Calculated properties

According to DFT-PBEsol, Ca3Hf2Se7 [I4/mmm] has a cell volume per atom of 26.6 A^3/atom.
At the DFT-PBEsol level, CoCu6 [No. 12] shows a cell volume per atom of 11.2 A^3/atom.
At the r2SCAN+D3(BJ) level, HfZrO6 [No. 6] shows a cell volume per atom of 11.3 A^3/atom.
According to PET-OMat-S (machine-learned potential), Mn2CoInN [No. 123] (biaxial ε∥ = -2%, (001) plane) has a cell volume per atom of 11.4 A^3/atom.
In experiments on unstrained PbO2 (P42/mnm), the volume is 13.88 Å³/atom (diffraction). At the GAM level, pyrite-type lead(IV) oxide [No. 205] (+1% uniaxial deformation along [111]) shows a cell volume per atom of 13.8 A^3/atom.
Experimentally, unstrained MoB (I41/amd) has a volume of 10.23 Å³/atom (diffraction). At the DFT-HSE06 level, β-molybdenum monoboride [No. 63] (biaxial ε∥ = +0.5%, (100) plane) shows a cell volume per atom of 10.2 A^3/atom.
According to BEEF-vdW, Ta5Al [No. 12] (P = 3 GPa) has a cell volume per atom of 17.7 A^3/atom.
According to DFT-r2SCAN, NaSrPbNbO6 [No. 216] has a cell volume per atom of 13.7 A^3/atom.
According to MACE-MPA-0 (machine-learned potential), Y2AgCd [No. 123] has a cell volume per atom of 25.4 A^3/atom.
At the PET-OMat-S (machine-learned potential) level, Mg2HgZnS4 [No. 160] (R3m configuration, 20% heteroatomic pairs) shows a cell volume per atom of 23.3 A^3/atom.
When unstrained Cs2TlCl5 (Pnma) is measured, the volume is 32.49 Å³/atom (diffraction). At the DFT (LDA) level, Cs2TlCl5 [I4mm] (+0.75% uniaxial strain along [110]) shows a cell volume per atom of 32.1 A^3/atom.
As measured, unstrained Sr2NiWO6 (I4/m) has a volume of 12.22 Å³/atom (diffraction). At the DFT-PBEsol level, double perovskite strontium nickel tungstate [No. 87] (-1% uniaxial deformation along [001]) shows a cell volume per atom of 12.0 A^3/atom.